Within r2SCAN+rVV10, MnS2 [R-3m, No. 166] (under biaxial strain of +3.6% in the (0001) plane) is found to have a mean atomic volume of 21.1 A^3/atom. In experiments on unstrained MnS2 (Pa-3), the volume is 18.76 Å³/atom (diffraction).
Within r2SCAN meta-GGA, ZnRh [Pm-3m, No. 221] (fixed RhAl cell) is found to have an electrical resistivity at 300 K of 4.4 μΩ cm.
ZnCu2Ti3 [P4/mmm, No. 123] (fixed Sc3Cu2Zn cell) was studied in r2SCAN+SOC, where its total magnetic moment per atom equals 0.51 μB per atom.
Within r2SCAN meta-GGA, Rb4HClBr2 [P2/m] (-2% uniaxial strain along [001]) is found to have a strain-induced change in total energy of 0.682 meV atom⁻¹ and an applied uniaxial stress (σ > 0 for tension) of -0.288 GPa.
Within r2SCAN meta-GGA, Ag2B2Se3S [P1] is found to have an E_form of -0.16 eV/atom.
Within AM05, NiAuTe2 [R-3m, No. 166] is found to have an E_form of -0.07 eV/atom.
Within PBEsol on HSE06 bands + SOC, In2ZnGeN4 [I-42m, No. 121] is found to have an isotropic average of the electron mobility at T = 300 K of 1498 cm²/Vs, an electron mobility in the ab plane at 300 K of 1499 cm²/Vs, a c-axis electron mobility at 300 K of 1497 cm²/Vs, an isotropically averaged hole mobility (T = 300 K) of 55.32 cm²/Vs, a μ_h in the basal plane at 300 K of 54.36 cm²/Vs and an out-of-plane (c-axis) hole mobility at 300 K of 57.25 cm²/Vs.
Within LDA (VWN), Bi2HfBa [R-3m, No. 166] (under biaxial strain of +1% in the (0001) plane) is found to have a DOS near E_F (about ±0.2 eV) of 0.255 states/eV per atom and an average Fermi velocity of 5.242 10⁵ m/s.
TiWTa4 [P4/mmm, No. 123] was studied in PET-MAD-S 1.6 (machine-learned potential), where its modulus of rigidity (Hill average) equals 35.20 GPa, its Hill Young's modulus E_H equals 97.65 GPa, its C11 equals 179.0 GPa, its C12 equals 134.0 GPa, its C13 equals 133.2 GPa and its C33 equals 150.6 GPa.
Within DFT-LDA, InNb2C MAX phase is found to have a calculated electronic band gap of 0.00 eV. As measured, it has a band gap of 0 eV (a metal, no gap).
Within DFT (PBEsol), AgPd2Mg [Fm-3m, No. 225] is found to have a minimum optical phonon frequency ω_min at the Γ point (imaginary modes negative) of 130.2 cm^-1, an electron-phonon mass enhancement parameter λ of 0.111 and an electronic mean free path ℓ at 300 K of 43.68 nm.
Within PBEsol+DMFT, FeYB2O6 [R-3, No. 148] (remark: not the ground state) is found to have a largest screened d-shell local moment in the paramagnetic phase of 4.732 Bohr magnetons and a largest instantaneous d-electron local moment of 4.756 Bohr magnetons.
Al2GaInN4 [R-3m, No. 166] was studied in DFT (PBEsol), where its mean atomic volume equals 9.6 A^3/atom.
Cu2Pt [P-3m1, No. 164] was studied in PBEsol+SOC (remark: without LO-TO splitting), where its highest-frequency Γ mode without LO–TO splitting equals 251 cm^-1.
Within GW (G0W0@r2SCAN), MgO is found to have a calculated electronic band gap of 7.75 eV. As measured, it has a band gap of 7.83 eV.
Sn2Cd2AsSb3 [C2, No. 5] (+3% uniaxial deformation along [100], cell otherwise fixed) was studied in GAM, where its minimum optical phonon frequency ω_min at the Γ point (imaginary modes negative) equals 38.72 cm^-1.
Within GFN1-xTB (tight binding), ordered Sn0.4Si0.1Ge0.5 [R3m, No. 160] (at 1 GPa) is found to have a mean atomic volume of 27.1 A^3/atom.
Within HSEsol, TiCaF6 [Fm-3m, No. 225] is found to have a minimum optical phonon frequency ω_min at the Γ point (imaginary modes negative) of 24.50 cm^-1.
Within DFT (PBEsol), HgMg3TeSe3 [R3m] is found to have a polycrystalline P-wave velocity of 3.673 km s⁻¹, an isotropic aggregate V_S of 1.719 km s⁻¹ and a Debye temperature from elastic wave velocities of 188.9 K.
Rb3AgI2 [Immm] was studied in DFT (PBEsol), where its E_form equals -0.99 eV/atom.
Al2AgZr [P4/mmm, No. 123] (fixed ZrCuAl2 cell) was studied in HSE06 hybrid DFT, where its DOS near E_F (about ±0.2 eV) equals 0.293 states/eV per atom and its average Fermi velocity equals 7.311 10⁵ m/s.
Within r2SCAN meta-GGA, TiMo2Ir [F-43m] is found to have an electrical resistivity at 300 K of 47.1 μΩ cm.
Within HSE06 hybrid DFT, CrMgTeO6 [P312, No. 149] (remark: without LO-TO splitting) is found to have a highest-frequency Γ mode without LO–TO splitting of 718 cm^-1.
Within r2SCAN meta-GGA, Cd2GaZr [I4/mmm, No. 139] is found to have a D_calc of 7.885 g/cc, a ⟨d_NN⟩ of 2.865 Å, a length of lattice vector a of 4.052 Å, a unit cell dimension c of 9.894 Å and an average Cd-site bond length (12 nearest neighbors) of 3.087 Å.
Within DFT-LDA, MnGe2SeTe2 [P3m1, No. 156] (remark: not the ground state) is found to have an incompressibility of 60 GPa.
ordered Mg0.5Zn0.5Se [R3m, No. 160] (at 6 GPa) was studied in r2SCAN meta-GGA, where its mean atomic volume equals 22.4 A^3/atom.
Within HSE06 hybrid DFT, NaAlSn2O6 [R3] is found to have a D_calc of 5.722 g/cc, a ⟨d_NN⟩ of 1.975 Å, a length of lattice vector a of 5.227 Å, a unit cell dimension c of 14.11 Å and an average distance d_avg from Sn to the 6 nearest atoms of 2.075 Å.
Al2CdZn3P2N8 [P1, No. 1] was studied in r2SCAN meta-GGA, where its E_form equals -0.74 eV/atom.
Within mBEEF, Ga5CuZr [P4/mmm, No. 123] is found to have a DOS near E_F (about ±0.2 eV) of 0.357 states/eV per atom.
AgBa2As [R-3m, No. 166] was studied in r2SCAN meta-GGA, where its D_calc equals 4.744 g/cc, its ⟨d_NN⟩ equals 3.346 Å, its length of lattice vector a equals 4.818 Å, its unit cell dimension c equals 23.90 Å and its average As-site bond length (6 nearest neighbors) equals 3.264 Å.
Within r2SCAN+rVV10, CuRu2Ta [I-4m2, No. 119] is found to have a mean atomic volume of 13.9 A^3/atom.
NaK2P [F-43m, No. 216] was studied in PET-OMat-S (machine-learned potential), where its polycrystalline P-wave velocity equals 3.266 km s⁻¹, its isotropic aggregate V_S equals 1.115 km s⁻¹ and its Debye temperature from elastic wave velocities equals 124.2 K.